Computed values

## Na1 O5 V2 (space group Cmcm, no. 63)
r²SCAN+rVV10 results
computed band gap: 0.44 eV
expt.: Na1 O5 V2 (Pmmn): optical gap = 0.9 eV (single crystal, 300 K, ellipsometry)

## Ga1 In1 P2 (space group P-4m2, no. 115), at the lattice parameters of InAlP2
r²SCAN results
computed band gap: 1.43 eV
expt.: unstrained Ga0.5In0.5P (alloy, F-43m): band gap = 1.92 eV (298 K, totally disordered alloy, near 1:1 Ga:In)

## As2 Ni4 Zr1 (space group P42/mnm, no. 136)
GGA-PBEsol results
computed band gap: 0.00 eV

## C2 Mn1 O6 Zn1 (space group R-3, no. 148)
GGA-PBE results
computed band gap: 2.22 eV